HSE06@PBE run on monoclinic ordered Cd0.25Zn0.75O in Cm, +2.25% biaxial strain in the (001) plane, other dimensions held finished: calculated E_g = 1.8 eV [experiment: Cd0.25Zn0.75O (alloy, P63mc): band gap = 2.46 eV (film, near-band-edge luminescence)]
MACE-MPA-0 (machine-learned potential) run on tetragonal Ti2KCP in P4mm, -2.25% biaxial strain in the (110) plane, other dimensions held finished: energy relative to the unstrained structure = 7.974 meV atom⁻¹, mean biaxial stress (tension positive) = -2.808 GPa
DFT (LDA) run on stage-2 lithiated graphite (LiC12), +2.4% uniaxial strain along [1-100] (remark: doubtful: it includes the strain energy of another functional's geometry) finished: energy relative to the unstrained structure = 22.78 meV atom⁻¹
PBE+D3(BJ) run on Al2B4N3P3 in Cm finished: density of states N(E) averaged over approximately E_F ± 0.4 eV = 0.089 states/eV per atom
rev-vdW-DF2 run on NiBr2 in R-3m finished: unit-cell parameter a = 3.647 angstrom, unit-cell edge length c = 18.18 angstrom, crystal density = 5.199 g cm⁻³, ⟨d_NN⟩ = 2.533 angstrom [experiment: a = 3.708 Å (CdCl2 type), density = 5.098 g/cm³ (trigonal)]
DFT-PBEsol run on TiSi6C7 in R3m, +1.5% uniaxial strain along [0001], other dimensions held finished: electron effective mass m* = 1.18 m₀
DFT-PBEsol run on trigonal ordered CdS0.5Te0.5 in P3m1, +3% biaxial strain in the (0001) plane finished: lowest zone-center optical phonon frequency (negative if imaginary) = 31.86 cm-1
DFT (LDA) run on monoclinic CrMoN2 (chromium molybdenum nitride) in Cc (remark: doubtful) finished: formation energy = -0.9 eV/atom
DFT (LDA) run on orthorhombic Hf-Zr-Ga compound HfZrGa in Ima2 finished: density of states N(E) averaged over approximately E_F ± 0.2 eV = 0.896 states/eV per atom
DFT-PBEsol run on alpha-NaS, +1% uniaxial strain along [11-20] finished: calculated smallest valence-to-conduction band gap at the same k-point = 1.717 eV
DFT-PBE run on monoclinic PtPdCo2Si4 (platinum palladium cobalt silicide) in Pm, -1% uniaxial strain along [010] finished: volume = 13 Å^3/atom
DFT-PBE run on rhombohedral ordered Ge1.5Si1.5N4 in R3, on the lattice of Hf3Si3N8 (remark: doubtful) finished: ε_∞ (isotropic average) = 7.633, isotropically averaged refractive index n(λ → ∞) = 2.763
DFT (LDA) run on GeS, sheet, +1.6% uniaxial strain in its plane, at right angles to a shortest lattice vector, other dimensions held finished: hole eff. mass (directional harmonic avg.) = 0.214 m₀
DFT-PBE run on GaP (gallium phosphide) finished: K_0 = 76 GPa [experiment: bulk modulus = 87.5 GPa (zinc blende, single crystal, single-crystal XRD in diamond anvil cell)]
DFT (r2SCAN) run on monoclinic Mg2Sb2O7 in C2/m finished: electron effective mass m* = 0.36 m₀
DFT-PBEsol run on cubic Cr4C3N in Pm-3m, on the lattice of Nb4C3N finished: K_0 = 63 GPa